Simulation summary

Compound; Space group; observed; Theory; V/N [A^3/atom]
MnFe2PdNi2; P4mm; -; MACE-MPA-0 (machine-learned potential); 13
monoclinic Pt3Au8; C2/m; -; SevenNet-0 (machine-learned potential); 17
rhombohedral Pb4ZnSeTe4; R3m; -; r2SCAN meta-GGA; 41
hexagonal close-packed nickel; -; Ni (Fm-3m): volume 10.94 Å³/atom (293 K, diffraction); DFT-LDA; 10